Q: What does HSE06 give for corundum-type In2O3 (space group R-3c, No. 167)?
A: The calculated Eg (direct) is 2.795 eV.
Experimentally, In2O3 (Ia-3) has a band gap of 2.6 eV.

Task: estimate the LDA result for the magnesium zinc oxide Mg3Zn5O8 (space group Imm2, No. 44) ((010) plane strained biaxially by -0.75%).
Answer: orientationally averaged effective hole mass (harmonic average) 0.792 mₑ

Q: What does r2SCAN give for zinc blende AgBr?
A: The volume is 30.4 Å3/atom.
Experimentally, AgBr (Fm-3m) has a volume of 24.07 Å³/atom (diffraction).

Q: What does PBE+D3(BJ) give for BiSbS3 (space group R3m, No. 160) (-1.5% [1-100] uniaxial strain)?
A: The average transverse strain is 0.493 %.

Task: estimate the SevenNet-0 (machine-learned potential) result for Co2Pd intermetallic (space group Immm, No. 71) ((001) plane strained biaxially by -3%) (remark: doubtful: it relaxed to a cell whose proportions differ from the given one's by over 8%).
Answer: strain-induced change in total energy 16.84 meV per atom and average in-plane normal stress (+ tensile, − compressive) -6.979 GPa

Q: What does r2SCAN give for Cd2InSbO2 (space group I4/mmm, No. 139) (remark: doubtful: it includes the strain energy of another functional's geometry)?
A: The enthalpy of formation is -0.73 eV atom⁻¹.

Q: What does WC give for HfTiB4 (space group P6/mmm) (+3.6% uniaxial strain along [0001])?
A: The lowest zone-center optical phonon frequency (negative if imaginary) is 211.3 1/cm.

Task: estimate the PET-OMat-S (machine-learned potential) result for MnCo2Ni (space group Pmm2).
Answer: bulk modulus 127 GPa

Q: What does PBEsol give for Li2HgI4 (space group I-4)?
A: The enthalpy of formation is -1.00 eV atom⁻¹.

Q: What does PBE+D3(BJ) give for TlGaSeTe (space group P-6m2)?
A: The density is 6.551 g/cm³, the ⟨dNN⟩ is 2.653 Å, the a is 4.121 Å, the c lattice constant is 16.57 Å and the mean Tl-site bond distance (CN = 4) is 2.771 Å.

Q: What does rev-vdW-DF2 give for the iron copper oxide FeCuO4 (space group Amm2, No. 38)?
A: The a is 3.884 Å, the b is 2.817 Å, the c lattice constant is 10.68 Å, the density is 5.213 g/cm³ and the ⟨dNN⟩ is 1.876 Å.

Task: estimate the PBE result for the aluminum tantalum oxide AlTaO4 (space group C2/m, No. 12) (ε_biax = -3.6% in the (001) plane, all other strains zero).
Answer: electron effective mass m* 1.12 mₑ

Task: estimate the PBE+D3(BJ) result for W3MoS4Se4 (space group P-6m2, No. 187).
Answer: volume 18.6 Å3/atom

Task: estimate the GW (G0W0 from PBE) result for GaAl2N3 (space group P3m1).
Answer: calculated E_gap 4.23 eV
As measured, GaAl2N3 (alloy, P63mc) has a band gap of 4.87 eV (film, optical transmittance and reflectance).

Q: What does r2SCAN give for Zn2SnGeO6 (space group R3) (+0.75% biaxial strain in the (0001) plane)?
A: The out-of-plane strain normal to (0001) is -0.595 %.

Task: estimate the PBE+D3(BJ) result for SnSSe (space group P-3m1, No. 164) ((0001) plane strained biaxially by -1.6%).
Answer: out-of-plane strain normal to (0001) 1.517 %